DFT results

crystal, space group, experiment, method, average volume per atom [A^3/atom]
Cu2Sn, P63/mmc, -, DFT (r2SCAN), 15.6
In1 Na1 O8 Se2, C2/m, -, r2SCAN+rVV10, 13.7
MgVO3 (magnesium vanadium oxide), R-3, MgVO3 (Cmmm): volume = 13.88 Å³/atom (diffraction), hybrid DFT (HSE06), 9.9
Sm-Zn-In compound Sm5Zn4In, P4/mmm, -, DFT (r2SCAN), 24.6
TbSnGe, Cmcm, -, DFT (r2SCAN), 23.9
NaV2O4, C2/c, "volume = 11.58 Å³/atom (293 K, diffraction)", r2SCAN+U, 11.9
Zr3NbN2 (zirconium niobium nitride), Cmcm, -, DFT (r2SCAN), 15.4
Sc-Ti-Pt compound Sc2TiPt3, Immm, -, r2SCAN+rVV10, 17.4